Hf1 Pt1 S8 Zr2 in C2/m, No. 12 by r2SCAN -> formation energy -1.40 eV/atom
La2 Ni1 O2 in I4/mmm, No. 139 by HSE12 -> volume 17.4 Å³/atom
Ag3 Co1 La2 Si4 in C222, No. 21 by SevenNet-0 (machine-learned potential) (remark: not the ground state) -> bulk modulus 97 GPa
N3 Ta2 Zr1 in P6_3/mmc, No. 194, on the lattice of Ta2NbN3 by PBEsol -> density of states within about 0.4 eV of the Fermi level 0.333 states/eV per atom
NaLiZnSe2 in P3m1 by AM05 -> mean electron effective mass 0.14 m_e
Hf2Zr4BC3 in C2 by PET-OMAD-S (machine-learned potential) -> shear modulus (Hill average) 91.79 GPa, Young's modulus (Hill average) 226.6 GPa, highest zone-centre vibration of the computed cell 587.2 cm⁻¹, energy of mixing from HfZr2C2 and HfZr2B2 in the Immm structure 7.121 meV/atom, Poisson's ratio (Hill average) 0.234, longitudinal speed of sound in a polycrystal 5.670 km/s
NiAs-type BaO in P6_3/mmc, No. 194, -2.4% uniaxial strain along [1-100] by HSE06 -> lowest optical phonon at the zone centre (negative if imaginary) 77.87 cm⁻¹
Li4 Pd1 Y1 in F-43m, No. 216 by HSE06 -> density of states within about 0.2 eV of the Fermi level 0.746 states/eV per atom, elastic constant C11 43.43 GPa, elastic constant C12 33.31 GPa, elastic constant C44 -29.65 GPa
Bi1 Br1 S1 in P2_1/m, No. 11, -0.8% biaxial strain in the (100) plane by r2SCAN+D4+SOC -> volume 30.5 Å³/atom; vs measured: unstrained Bi1 Br1 S1 (Pnma): volume 26.00 Å³/atom (diffraction)
n = 2 Ruddlesden–Popper Sr3Ti2O7, +1.6% biaxial strain in the (001) plane by r2SCAN -> lattice constant a 3.965 Å, lattice constant c 20.13 Å, density 4.939 g/cm³, mean distance to the nearest neighbour 2.112 Å, shortest distance from Ti to its first shell of neighbours 1.932 Å, longest distance from Ti to its first shell of neighbours 1.983 Å; vs measured: unstrained Sr3Ti2O7 (Ruddlesden-Popper n=2, I4/mmm): a = 3.9 Å
Ca1 O6 V2 in C2/m, No. 12, -4.5% biaxial strain in the (001) plane, other dimensions held by r2SCAN+D3(BJ)-ATM -> computed smallest direct gap 3.319 eV
chalcostibite CuSbS2 in Pnma by SevenNet-0+D3(BJ) (machine-learned potential) -> formation energy -0.34 eV/atom; vs measured: formation enthalpy -127 kJ/mol (at 298 K, by electromotive force measurements)